When a (001)-oriented Sc3Ga2N5 surface (Immm) (7.7-Å-thick slab) is calculated with HISS, the computed smallest valence-to-conduction band gap at the same k-point is 1.382 eV. When a (010)-oriented CaHOF surface (Pmn2_1) (11.1-Å-thick slab) is calculated with LDA, the computed smallest valence-to-conduction band gap at the same k-point is 5.031 eV. When LiBaInCl6 (P312) is calculated with r2SCAN+SOC, the computed smallest valence-to-conduction band gap at the same k-point is 4.435 eV. We ran HSE06 on a (11-20)-oriented ilmenite-type ZnSnO3 surface (R-3) (5.3-Å-thick slab) and found that its computed smallest valence-to-conduction band gap at the same k-point is 3.186 eV. Experiment gives bulk ZnSnO3 (R-3) an optical gap of 3.7 eV (at an unstated temperature, by optical absorption). When a two-dimensional structure of InClBr2 (C2) (2L) is calculated with r2SCAN, the computed smallest valence-to-conduction band gap at the same k-point is 3.706 eV. When a two-dimensional structure of Sc2CF2 (R-3m) (1 monolayer) is calculated with vdW-DF3-opt1, the computed smallest valence-to-conduction band gap at the same k-point is 1.420 eV. When a two-dimensional structure of PdSnSe4 (P2/m) (1 monolayer) is calculated with HSE06+D3(BJ), the computed smallest valence-to-conduction band gap at the same k-point is 1.271 eV. When a two-dimensional structure of Sc2S3 (P-3m1) (1 monolayer) is calculated with HSE06+D3, the computed smallest valence-to-conduction band gap at the same k-point is 3.534 eV and the hole effective mass (harmonic mean over directions) is 0.354 m₀. In the lab, bulk Sc2S3 (Fddd) shows a band gap of 2.8 eV. When a (10-10)-oriented Na3Ba3PBi2 surface (P-62m) (7.2-Å-thick slab) is calculated with HSE06, the computed smallest valence-to-conduction band gap at the same k-point is 0.464 eV. When a two-dimensional structure of InSb3S6 (Cmc2_1) (1 monolayer) is calculated with r2SCAN+D3(BJ), the computed smallest valence-to-conduction band gap at the same k-point is 1.851 eV. We ran HSE06 on the (010) surface of Ga3Al2P4Sb (Cm) (7.9 Å film) and found that its computed smallest valence-to-conduction band gap at the same k-point is 1.998 eV. When the (110) surface of Fr2TlAlF6 (Fm-3m) (6.4 Å film) is calculated with r2SCAN+D3(BJ), the computed smallest valence-to-conduction band gap at the same k-point is 5.586 eV. When Ga3NP2 (I-4m2) is calculated with r2SCAN, the computed smallest valence-to-conduction band gap at the same k-point is 0.614 eV. When the (010) surface of SnSeTe (Pnma) (8.1 Å film) is calculated with HSEsol, the computed smallest valence-to-conduction band gap at the same k-point is 1.018 eV. We ran MS1 on a (010)-oriented Sc2Te3 surface (P2_1/m) (10.1-Å-thick slab) and found that its computed smallest valence-to-conduction band gap at the same k-point is 1.064 eV. We ran HSE06 on a (010)-oriented Bi2SSe2 surface (Pnma) (8.1-Å-thick slab) and found that its computed smallest valence-to-conduction band gap at the same k-point is 2.338 eV.